LDA gives NbO2 (space group I41/amd) an average volume per atom of 11.2 A^3/atom. Experiment gives NbO2 (I41/a) a volume of 11.71 Å³/atom (diffraction). LDA predicts that AuSe2NbO7 (space group Cmcm, No. 63) has a directional harmonic mean hole mass ⟨1/mh*⟩⁻¹ of 2.296 m0. HSEsol predicts that CaHgGeSe3 (space group P-6, No. 174) has a computed smallest direct gap of 1.922 eV. PET-OMAD-S (machine-learned potential) predicts that Ta2NbMoC2 (space group P3m1, No. 156) has an average volume per atom of 13.3 A^3/atom.